vdW-DF2 predicts that AlIn4Sb5 (space group I-4m2) has an average volume per atom of 38.4 A^3/atom.
PET-OMAD-S (machine-learned potential) predicts that Sn6SeTe5 (space group C2/m) has an average volume per atom of 30.2 A^3/atom.
N12 predicts that K2RbFrOI2 (space group I4mm) has a static dielectric constant ε0 of 7.5.
DFT-PBEsol gives HgMg3O4 (space group Pmm2) an E_f of -2.02 eV/atom.
MACE-MPA-0 (machine-learned potential) gives WTa2SiC4 (space group P3m1) (+1.6% (0001) biaxial strain, out-of-plane dimension fixed) (remark: without LO-TO splitting) a highest phonon wavenumber at q = 0 (without LO–TO splitting) of 576 1/cm.
DFT-PBEsol gives InYGe2O7 (space group C2) (+2% (001) biaxial strain, out-of-plane dimension fixed) (remark: without LO-TO splitting) a highest phonon wavenumber at q = 0 (without LO–TO splitting) of 857 1/cm.
LAK gives Sn2VNb3 (space group Amm2) (using the HfNb3Sn2 cell parameters) a mean density of states in a window of roughly ±0.2 eV centred on EF of 0.451 states/eV per atom.
WC gives CsZnTlCl4 (space group I4mm) a me* of 0.73 m_e.
r²SCAN+rVV10 predicts that MnCuYGe2 (space group I-4m2) (uniaxially strained by +0.75% along [110]) has an average volume per atom of 17.3 A^3/atom.
hybrid DFT (HSE06) gives lanthanum lutetium oxide (LaLuO3) (space group P-6m2) a computed minimum direct band gap of 3.509 eV. Experiment gives LaLuO3 (Pnma) an optical gap of 5.6 eV (at an unstated temperature, on a single crystal).
hybrid DFT (HSE06) gives Sn2Rh3Ca (space group P6mm) an average volume per atom of 19.8 A^3/atom.
SevenNet-0 (machine-learned potential) gives LiYPdSn (space group F-43m) a Hill-averaged shear modulus GH of 23.28 GPa, a VRH Young's modulus of 64.02 GPa, an elastic tensor component C11 of 100.7 GPa, an elastic tensor component C12 of 77.62 GPa, an elastic tensor component C44 of 37.18 GPa and a VRH Poisson's ratio of 0.375.
DFT-PBEsol gives GaGeSb (space group R-3m) a bulk modulus K of 55 GPa.
DFT (r2SCAN) gives CdZn3As4O14 (space group P1) a hole conductivity effective mass (directional harmonic mean) of 1.546 m_e and a highest Gamma-point phonon wavenumber of the calculated cell of 952.6 1/cm.
HSE06+D3(BJ) gives WNb3SSe7 (space group P3m1) a computed energy gap of 0.00 eV.
DFT-PBEsol gives vacancy-ordered double perovskite Cs2ZrBr6 (space group Fm-3m) (remark: without LO-TO splitting) a highest phonon wavenumber at q = 0 (without LO–TO splitting) of 225 1/cm.